First-principles data

According to rev-vdW-DF2, Ga2AlN2As (#186) has a volume per atom of 15.4 Å³/atom. At the r²SCAN+D3(BJ) level, BaAs2Nb2O9 (#139) shows a volume per atom of 12.5 Å³/atom. According to DFT-r2SCAN, Hf3Fe (#63) has a maximum first-shell bond length around hafnium of 2.594 Å. As measured, NbCr2 (Fd-3m) at ambient pressure has a volume of 14.13 Å³/atom (diffraction). According to DFT-PBEsol, C15 NbCr2 (at 1.5 GPa) has a volume per atom of 13.4 Å³/atom. According to DFT-r2SCAN, Pt2NiGa (#123) has a longitudinal wave velocity of the polycrystalline aggregate of 4.714 km/s, a transverse acoustic velocity vT in polycrystalline form of 2.429 km/s and a θD from elastic constants of 337.8 K. At the DFT-r2SCAN level, IrRe3 (#221) shows a volume per atom of 14.5 Å³/atom. According to DFT-PBEsol, Ag6BiSbTe4Se4 (#1) has a formation energy from the elements of -0.01 eV atom⁻¹. At the DFT-PBEsol level, RbAlS2 (P42/m) shows a volume per atom of 36.9 Å³/atom. At the optB88-vdW+SOC level, LaCoZn3 (#221) (at 15 GPa) shows a computed band gap Eg of 0.00 eV. According to LAK, TiRu2Si (#225) ([110] axis strained uniaxially by -0.5%) has a computed smallest valence-to-conduction band gap at the same k-point of 0.792 eV. At the r²SCAN+D4 level, C9H8BrNO2 (#2) (at 4 GPa) (remark: doubtful) shows an electron band mass of 4.76 m0. At the DFT (LDA) level, In2GeS4 (#119) shows a DOS within ~0.2 eV of EF of 0.182 states/eV per atom. At the MACE-MPA-0 (machine-learned potential) level, MnFeSn (#62) (under biaxial strain of -1.2% in the (001) plane) shows a volume per atom of 15.2 Å³/atom. At the WC level, UPb3 (#123) shows a magnetic moment per atom of 0.00 μB/atom. At the r²SCAN-L level, Ge2Si (#139) shows a volume per atom of 19.8 Å³/atom. At the SG4 level, Rb2AsSnH (P21/m) shows a volume per atom of 31.0 Å³/atom.